First-principles data

an optimally tuned hybrid (PBE-based, with a spin-orbit correction) gives MgCdZn₂P₄ in P2₁ a theoretical optimally tuned hybrid-functional separation between the lowest direct gap and the fundamental gap of 0.22 eV.
As measured, GaS (P63/mmc) has a thermal conductivity of 10 W/(m K) (single crystal, in the basal plane, 295 K, steady-state heat flow). DFT (r2SCAN) gives GaS in P2/m (temperature: 300) a κ_L,c(300 K) from DFT (r2SCAN) + phonon BTE of 5.49 W m-1 K-1.
r²SCAN+U gives Na₂PbNiO₄ in P2/m (temperature: 300) a four-phonon contribution to the total scattering rate of heat-carrying phonons at 300 K (BTE, r2SCAN+U) of 6.5 % and a phonon mean free path at 50% cumulative lattice thermal conductivity at 300 K (BTE, r2SCAN+U) of 20.8 nm.
r²SCAN+DMFT at 600 K with no U on the anions, paramagnetic, from the conductivity under 0.5 eV predicts that Ni₂In₃SnO₈ in C2/m (double counting: following, bands: r2scan, kelvin: 600, wavelength: 5000) has a DMFT plasma frequency from the optical conductivity below 0.5 eV of 2.67 eV.
PBEsol, with HSE06's band energies gives YAuS2 in R-3m (carriers: holes) a μ_p along the axis of maximum hole mobility, from full matrix elements of 88 cm²/(V s), a basal-plane hole mobility (tetragonal, trigonal or hexagonal crystal) of 51 cm²/(V s), a μ_h along c (tetragonal, trigonal or hexagonal) of 88 cm²/(V s), a weighted hole mobility μ(m*_DOS/m_e)^(3/2) of 23 cm²/(V s), a hole momentum relaxation time of 19 fs and an absolute value of the Seebeck coefficient S at p = 10¹⁸ cm⁻³ (p-type, same model) of 370 μV/K.
r²SCAN+rVV10 predicts that Zr₂Nb₄In in P4/nmm has a ρ of 7.99 g/cm^3, a decomposition energy ΔE_d (compound minus competing phases) of 39 meV per atom, a cohesive energy of 6.07 eV/atom and an electronic density of states at the Fermi level N(E_F) of 1.06 per eV per atom.
DFT (r2SCAN) gives MgSi₃P₂ in I4̄m2 a shear modulus μ of 45 GPa and a tensile modulus of 114 GPa.
r²SCAN+rVV10 predicts that In₈As₇P in F4̄3m has a ρ of 5.51 g/cm^3, a decomposition energy ΔE_d (compound minus competing phases) of 2 meV per atom and a cohesive energy of 3.24 eV/atom.
r²SCAN+rVV10 gives a (100) slab of Zn₆GaAlSb₄Te₅ in P2₁ an E_surf of 0.49 J/m2.
DFT (r2SCAN) predicts that a (112̄) slab of Cs₂TiSnW₂O₈(AsO₄)₂ in Pm has an E_surf of 0.44 J/m2.
HSE06 with independent particles predicts that CsFeF₆ in R3̄ (wavelength: 193) has a linear absorption coefficient at a wavelength of 193 nm from HSE06 hybrid-functional bands of 64.04 per μm, an ε_∞ (HSE06-IPA) of 2.91 and a HSE06 Abbe number of 16.2.
r²SCAN+rVV10 predicts that InGaSe₃ in P6₁ has a mean atomic volume of 26.5 Å3/atom.
at 0 K, r²SCAN predicts that Ca2BeSi2O7 in P-421m has a max. clamped EO coefficient r_ij of 0.05 pm/V, a maximum clamped electro-optic figure of merit n³r of 0.3 pm/V and a highest ratio of constant-strain n³r to relative permittivity along the field of 0.03 pm/V.
DFT (r2SCAN) predicts that a (013) slab of MgSnSbAs in I2₁2₁2₁ has an E_surf of 0.58 J/m2.
r²SCAN, for the best-conducting or the mean polarisation gives CuIn8O8 in Fm-3m a ħω at interband Im ε = 1 (best-conducting or mean polarization) of 0.43 eV.
DFT (r2SCAN) gives a (101) slab of chalcopyrite CuAlSe₂ an E_surf of 0.48 J/m2.
DFT (r2SCAN) gives BeAs₂O₆ in P4₂/mnm a mean atomic volume of 8.5 Å3/atom.
Experimentally, BaS3 (P-421m) has an optical gap of 2.6 eV (give or take 0.1, at room temperature, from a Tauc plot of transmittance, on a polycrystalline film) and a band gap of 2.6 eV (film, 295 K, optical transmission). hybrid DFT (HSE06) predicts that BaS₃ in P4̄2₁m has a theoretical minimum direct band gap of 2.47 eV and a theoretical band gap with SOC of 2.45 eV.
DFT (PBEsol) predicts that Y₂Cu₃Zn₈Ga₆ in R3̄m has an incompressibility of 98 GPa.
DFT (r2SCAN) gives Gd₂Fe₃Ni₇ in R3m a ρ of 9.03 g/cm^3, a decomposition energy ΔE_d (compound minus competing phases) of 125 meV per atom, a cohesive energy of 4.67 eV/atom and an electronic density of states at the Fermi level N(E_F) of 0.70 per eV per atom.
DD-r²SCANH with spin-orbit coupling gives Be₃Sn₂P₄Se in P1 a bandgap difference (lowest direct − fundamental, DD-r2SCANH) of 0.66 eV.
r²SCAN+rVV10 gives a (022̄1) slab of TlI₃ in P3̄c1 an E_surf of 0.23 J/m2.
hybrid DFT (HSE06) predicts that Ru₂VIn in Fm3̄m has a theoretical band-gap energy of 0.18 eV.
hybrid DFT (HSE06) gives ZrGeO4 in Cmmm a theoretical minimum direct band gap of 3.07 eV.